Simulation summary

monoclinic Mo3 O12 W1 (No. 8), +2.4% (001) biaxial strain
functional: PET-MAD-S 1.6 (machine-learned potential)
volume: 14.3 Å³/atom

monoclinic Co2 Ni1 Ta2 V1 (No. 12)
functional: optPBE-vdW
volume: 13.4 Å³/atom

Sr2MgMoO6 (P-1)
functional: r2SCAN
volume: 12.3 Å³/atom
experiment: volume = 12.27 Å³/atom (diffraction)

TaAsO5 (P4/nmm)
functional: r2SCAN
volume: 12.8 Å³/atom

GaAl7N8 (Cmmm)
functional: PBEsol
volume: 8.4 Å³/atom

chalcopyrite MgSiAs$_{2}$ (No. 122), -3% (001) biaxial strain
functional: r2SCAN
volume: 22.9 Å³/atom

rhombohedral Al1 As1 In1 P1 (No. 160)
functional: LC-ωPBE
volume: 23.3 Å³/atom

rhombohedral F (No. 166), at 3 GPa
functional: PBEsol+D3
volume: 11.8 Å³/atom

rhombohedral Ba1 Ca1 S2 (No. 166)
functional: PET-OMat-S (machine-learned potential)
volume: 28.2 Å³/atom

KTlCu2Br4 (I222)
functional: MACE-MPA-0 (machine-learned potential)
volume: 34.2 Å³/atom

rhombohedral Cd1 Hg2 Mn2 O5 (No. 160)
functional: PBEsol
volume: 15.0 Å³/atom

MnRh (Pm-3m)
functional: HSE06
volume: 14.7 Å³/atom
experiment: volume = 14.10 Å³/atom (diffraction)